{"compound": "tetragonal MgZn4S5", "space_group": "I-4m2", "method": "PET-MAD-S 1.6 (machine-learned potential)", "lowest zone-centre optic mode frequency (negative when imaginary) [cm-1]": 64.74, "average lattice thermal conductivity at room temperature [W/mK]": 19.49, "basal-plane (⊥ c) lattice thermal conductivity at room temperature [W/mK]": 22.43, "isotopically pure lattice thermal conductivity κ_pure at room temperature, averaged over x, y and z [W/mK]": 20.53}
{"compound": "AgCu2I4", "space_group": "P-42m", "system": "+2.4% biaxial strain in the (001) plane", "method": "DFT-r2SCAN", "lowest zone-centre optic mode frequency (negative when imaginary) [cm-1]": 42.48}
{"compound": "Zn2HfO4", "space_group": "Cmmm", "method": "DFT-PBEsol", "lowest zone-centre optic mode frequency (negative when imaginary) [cm-1]": 69.22, "mean clamped-ion dielectric constant": 4.659, "long-wavelength refractive index n∞ averaged over polarisation directions": 2.158}
{"compound": "trigonal BaHfV2O8", "space_group": "P-3m1", "method": "DFT-HSE06", "calculated band gap Eg [eV]": 4.57}
{"compound": "monoclinic Cd5HgO6", "space_group": "C2/m", "method": "SevenNet-l3i5 (machine-learned potential)", "remark": "without LO-TO splitting", "highest Γ-point phonon frequency [cm-1]": 391}
{"compound": "rhombohedral Ta2V2C3", "space_group": "R3m", "method": "DFT-PBEsol", "elastic stiffness c33 [GPa]": 476.3, "elastic stiffness c44 [GPa]": 68.88, "Poisson's ratio νH in the Hill approximation": 0.319, "polycrystalline P-wave velocity [km s⁻¹]": 6.305, "polycrystalline shear wave velocity [km s⁻¹]": 3.250, "Debye temperature from elastic wave velocities [K]": 488.5}
{"compound": "Ag2GeTe2S", "space_group": "Cmc21", "system": "at 2 GPa", "method": "GAM", "calculated minimum direct band gap [eV]": 0.408}
{"compound": "tetragonal CdIn2SiN4", "space_group": "I-42m", "system": "under 5 GPa", "method": "GLLB-SC", "calculated band gap Eg [eV]": 1.44}
{"compound": "monoclinic Cs2Na3LiAsP", "space_group": "Pm", "method": "DFT-PBEsol", "bulk modulus B [GPa]": 16}
{"compound": "cubic MgLa3N", "space_group": "Pm-3m", "method": "DFT-PBEsol", "bulk modulus B [GPa]": 61}
{"compound": "tetragonal PtPdCu6", "space_group": "P4/mmm", "method": "DFT-r2SCAN", "calculated density [g/cc]": 11.39, "mean nearest-neighbour (NN) spacing [angstrom]": 2.599, "length of lattice vector a [angstrom]": 3.681, "unit-cell edge length c [angstrom]": 7.349, "mean distance between the palladium site and the 12 closest atoms [angstrom]": 2.600}
{"compound": "rhombohedral Sr2SbCl", "space_group": "R-3m", "method": "PET-OMat-S (machine-learned potential)", "elastic stiffness c44 [GPa]": 9.27, "Poisson's ratio νH in the Hill approximation": 0.312, "polycrystalline P-wave velocity [km s⁻¹]": 2.935, "polycrystalline shear wave velocity [km s⁻¹]": 1.533, "Debye temperature from elastic wave velocities [K]": 154.9}
{"compound": "orthorhombic Rb4BiAsSb4", "space_group": "Fmm2", "method": "PET-MAD-S 1.6 (machine-learned potential)", "remark": "doubtful: it relaxed to a cell whose proportions differ from the given one's by over 8%", "bulk modulus B [GPa]": 11}
{"compound": "tetragonal BaHfN2", "space_group": "I-42d", "system": "using the BaTiN2 cell parameters", "method": "DFT-r2SCAN", "calculated band gap Eg [eV]": 2.66, "measured": "unstrained BaHfN2 (P4/nmm): band gap = 2.17 eV (polycrystal, optical absorption edge)"}
{"compound": "monoclinic MgCdTeS", "space_group": "Pm", "system": "+5.4% shear deformation between [001] and [010]", "method": "MGGAC", "calculated band gap Eg [eV]": 2.06}
{"compound": "hexagonal YMoB4", "space_group": "P6/mmm", "method": "DFT-PBEsol", "basal-plane ρλ [10⁻¹⁶ Ω m²]": 8.996, "c-axis resistivity–mean free path product [10⁻¹⁶ Ω m²]": 14.90, "Poisson's ratio νH in the Hill approximation": 0.165, "polycrystalline P-wave velocity [km s⁻¹]": 8.952, "polycrystalline shear wave velocity [km s⁻¹]": 5.671, "Debye temperature from elastic wave velocities [K]": 865.4}